lanthanum lutetium selenide La3LuSe6 [No. 58]
functional: DFT (r2SCAN)
bulk modulus: 63 GPa

3R-AlCuO2, interstitial Co
functional: r2SCAN, against HSE06's band edges
defect's donor level, below the conduction-band bottom: 0.79 eV
defect's deepest level, from the nearer band edge: 0.88 eV

titanium tungsten oxide Ti2WO6 [No. 162]
functional: r2SCAN+U
magnetic moment: 0.2 μB/atom

Ge2MnSe4 [No. 12]
functional: hybrid DFT (HSE06)
calculated band gap: 1.2 eV

potassium silver tin selenide K3AgSn3Se8 [No. 125]
functional: r2SCAN+rVV10
volume: 29 Å³/atom

Ti4TaIr intermetallic [No. 12]
functional: DFT (r2SCAN)
shear modulus: 67 GPa
Young's modulus: 176 GPa

NbSeTe [No. 11]
functional: r2SCAN+rVV10
shear modulus: 25 GPa
Young's modulus: 63 GPa

radium indium oxide Ra4In6O13 [No. 45]
functional: hybrid DFT (HSE06)
least vertical distance from the electrons' band to the next, near its edge, in HSE06, up to 5 eV: 1.73 eV

MnCo8 intermetallic [No. 139]
functional: DFT (r2SCAN)
mean energy of a set of vacancies: 1.80 eV

Cr2AlB2 [Cmmm]
functional: DFT (r2SCAN)
shear modulus: 183 GPa
Young's modulus: 423 GPa

strontium nickel silicide Sr2NiSi [No. 160], (0001) facet
functional: RPA, on RPBE's structures
adsorption energy of H in the RPA: -0.61 eV
adsorption energy of CO in the RPA: -0.40 eV
adsorption energy of H less that of CO in the RPA: -0.21 eV

LiMgPtAl intermetallic [No. 129]
functional: DFT (r2SCAN)
shear modulus: 52 GPa
Young's modulus: 131 GPa

B2Cd3O6 [No. 58], non-spin-polarized
functional: DFT (r2SCAN)
formation energy: -1.9 eV/atom

lithium copper phosphide LiCu2P2 [No. 139]
functional: DFT (r2SCAN)
density: 4.61 g/cm³
energy above competing phases: -20 meV/atom
cohesive energy: 3.61 eV/atom
states at Fermi level: 0.18 per eV per atom

palmierite-type Ba3O8V2
functional: hybrid DFT (HSE06)
calculated least direct gap: 5.64 eV
density: 5.15 g/cm³
energy above competing phases: -124 meV/atom
expt.: band gap = 3.57 eV (powder, UV-vis diffuse reflectance), density = 5.14 g/cm³ (hexagonal, 298 K)

strontium hafnium sulfide Sr2HfS4 [No. 61], non-spin-polarized
functional: r2SCAN+rVV10
formation energy: -2.2 eV/atom

CdN2Si [No. 122]
functional: a hybrid's calculation of manganese's light (HSE06 ΔSCF on r2SCAN+U's structure, scaled to measurement)
energy of Mn²⁺'s emission: 2.035 eV

Ga2P4SiZn [No. 121]
functional: r2SCAN+rVV10
volume: 19 Å³/atom

cesium silver sulfide CsAg3S2 [No. 12]
functional: DFT (r2SCAN)
electronic permittivity by r2SCAN: 6.34

Mg3S2Se [No. 9]
functional: derived from HSE06, and from the study of self-trapping (r2SCAN, with the carrier's self-interaction removed), with any spin-orbit correction
calculated band gap, with any spin-orbit shift, less the depth of the self-trapped hole's level: 3.11 eV

BeCN2 [No. 119]
functional: an optimally tuned hybrid (PBE-based)
calculated excess of the least direct gap over the band gap, by the optimally tuned hybrid: 0.53 eV
tuned share of exact exchange at short range: 33.8 %
spread of the Wannier function that it's tuned on: 1.14 Å²

Sc6Sn2O [P-3m1]
functional: r2SCAN+rVV10
volume: 20 Å³/atom

hafnium vanadium germanide Hf3V2Ge3 [No. 193]
functional: r2SCAN, for its lowest face
surface energy: 1.87 J/m²
work function: 4.84 eV

FeP18Sb18Sc35 [No. 156]
functional: DFT-PBEsol
formation energy: -1.2 eV/atom